Computed values

1. FePt in Pm$\bar{3}$m: WC (remark: not the ground state) net magnetization 1.71 μB per atom; vs measured: FePt (P4/mmm): saturation moment per atom = 1.7 μB (magnetization)
2. orthorhombic ordered K₀.₅Rb₁.₅NiO₂ in Amm2, biaxially strained by +2.4% in the (001) plane: WC net magnetization 0.40 μB per atom
3. AsMnSe$_3$ in C2/m: rev-vdW-DF2 net magnetization 0.00 μB per atom
4. CuF2, sheet, -1.2% biaxial strain in its plane: PBEsol net magnetization 0.00 μB per atom
5. NiFe in C2/m: PBEsol net magnetization 1.63 μB per atom; vs measured: NiFe (alloy, Fm-3m): saturation moment per atom = 1.64 μB (magnetic induction)
6. BiNiO$_3$ in R3c, spins alternating (0001) planes: LDA (remark: doubtful) net magnetization 0.00 μB per atom
7. VMnFe$_4$ in P$\bar{6}$m2, +3% biaxial strain in the (0001) plane, other dimensions held: rev-vdW-DF2 (remark: doubtful) net magnetization 1.22 μB per atom
8. AgVSi$_2$O$_6$ in C2/c: PBE+U net magnetization 0.20 μB per atom